DD-r²SCANH gives SnI2 (space group P3m1) a calculated Eg^dir of 2.721 eV. In the lab, SnI2 (layered 2H-PbI2 type (1T) monolayer, P-3m1) shows a band gap of 2.94 eV (monolayer, film, scanning tunnelling spectroscopy).

r2SCAN predicts that SrFe2Sb2 (space group P-3m1) has a magnetic moment per atom of 1.23 μB/atom.

r2SCAN predicts that PdPtAgGa (space group I4/mmm) (+2% biaxial strain in the (001) plane) has a mean atomic volume of 15.5 A^3/atom.

HSE06+D3 gives TiZr3SSe7 (space group P3m1) a mean atomic volume of 24.7 A^3/atom.

PBEsol predicts that Y4Si3GeO14 (space group Pm) has a mean atomic volume of 13.0 A^3/atom.

PBEsol predicts that BaAg2HfS4 (space group I222) has a crystallographic density Dx of 5.712 g/cm3, an average nearest-neighbor distance of 2.507 angstrom, a lattice constant a of 6.456 angstrom, a lattice parameter b of 7.223 angstrom, a unit-cell edge length c of 8.227 angstrom and an average bond length from S to its 2 closest atoms of 2.406 angstrom.

vdW-DF-cx predicts that MnRuP4 (space group P2/m) (remark: doubtful: it includes the strain energy of another functional's geometry) has a formation enthalpy of -0.56 eV per atom.

r2SCAN predicts that BaMgPd2Zn2 (space group P-3m1) (+1% biaxial strain in the (11-20) plane) (remark: without LO-TO splitting) has a highest Γ-point phonon frequency of 242 cm-1.

r²SCAN+SOC predicts that ZnCuSb2 (space group Amm2) has a N(E) within ~0.2 eV of EF of 0.305 states/eV per atom and a ⟨vF⟩ of 10.06 10⁵ m/s.

HSE06 predicts that Ba4N2HI (space group R-3m) has a calculated band-gap energy of 2.00 eV.

r2SCAN gives La2Pd2O5 (space group P42/m) an average electronic part of the relative permittivity of 6.573 and a directionally averaged long-wavelength refractive index of 2.564.

PET-MAD-S 1.6 (machine-learned potential) gives Al4Se3STe2 (space group C2) a formation enthalpy of -0.74 eV per atom.

r2SCAN predicts that MgZrTeO6 (space group P312) (+1% biaxial strain in the (11-20) plane) has a lowest Γ-point phonon frequency excluding acoustic modes (imaginary reported as negative) of 53.80 cm-1.

PET-OMAD-S (machine-learned potential) predicts that TaNb2W3 (space group Amm2) has a B0 of 218 GPa.

PBEsol predicts that CuCrO2 (space group Cmcm) (+3% uniaxial strain along [100]) has a longest Cu–neighbour distance in the first coordination sphere of 1.831 angstrom and a ⟨ε⊥⟩ of -0.610 %.

SCAN+rVV10 gives CsAgOsO4 (space group I-4) a calculated band-gap energy of 0.90 eV.

HSE06 predicts that CaC2N2Se2 (space group C2/c) (+2.4% uniaxial strain along [010]) (remark: without LO-TO splitting) has a highest Γ-point phonon frequency of 2124 cm-1.

r²SCAN+D4 predicts that Cu2SiO4 (space group I-42d) has a calculated band-gap energy of 0.00 eV.

HSE06 predicts that Ti2Cu2InGa (space group P-6m2) has a calculated band-gap energy of 0.00 eV.

r2SCAN predicts that MgMnPt2 (space group Pmmm) (+0.75% uniaxial strain along [110]) has a magnetic moment per atom of 0.00 μB/atom.

r²SCAN+D4 predicts that Al3P2As (space group I-4m2) has a hole eff. mass (directional harmonic avg.) of 0.335 m₀.

PBEsol predicts that Pt3Al (space group Pm-3m) (-1.5% uniaxial strain along [111]) (remark: without LO-TO splitting) has a highest Γ-point phonon frequency of 234 cm-1.

HSE03 gives ordered Bi2S2.5Te0.5 (space group C2/m) (remark: doubtful) a hole eff. mass (directional harmonic avg.) of 0.366 m₀.

optB88-vdW predicts that Ta2PtPd (space group Cmmm) (+1.5% biaxial strain in the (001) plane) (remark: doubtful) has a strain energy of 10.03 meV atom⁻¹.

TM gives PdTe2 (space group P-3m1) (-1.5% uniaxial strain along [0001]) a N(E) within ~0.2 eV of EF of 0.486 states/eV per atom, a ⟨vF⟩ of 6.514 10⁵ m/s, a strain energy of 0.840 meV atom⁻¹ and a σ (uniaxial, tension positive) of -0.676 GPa.

HSE06 predicts that GaGeP (space group P3m1) (+3% shear strain between [0001] and [11-20]) has a calculated band-gap energy of 1.32 eV.

PBEsol gives Ti2RhPtSi2 (space group P-6m2) an elastic tensor component C33 of 237.9 GPa, an elastic tensor component C44 of 40.08 GPa, a Hill-averaged Poisson ratio of 0.360, a longitudinal acoustic velocity (polycrystalline average) of 5.665 km/s, an isotropic aggregate VS of 2.646 km/s and a Debye temperature ΘD from the average sound velocity of 367.8 K.

HSE06 gives W2IrRh (space group Pmm2) a mean atomic volume of 14.6 A^3/atom.

PBEsol+D3(BJ) gives kesterite-type Cu2ZnSnS4 (+2.4% biaxial strain in the (001) plane) a strain energy of 5.359 meV atom⁻¹ and an average in-plane stress (tensile positive) of 1.973 GPa.

PBEsol predicts that Ba2Cu3S5 (space group Cmmm) (+3% biaxial strain in the (001) plane, other dimensions held) has a lowest Γ-point phonon frequency excluding acoustic modes (imaginary reported as negative) of 35.44 cm-1.

r2SCAN predicts that Mg2Cd3S4Se (space group Imm2) (+1.5% biaxial strain in the (001) plane) has a calculated Eg^dir of 2.159 eV.

HLE16 predicts that KNaTl2I4 (space group P2/m) (-1.5% uniaxial strain along [100]) has a calculated Eg^dir of 4.483 eV.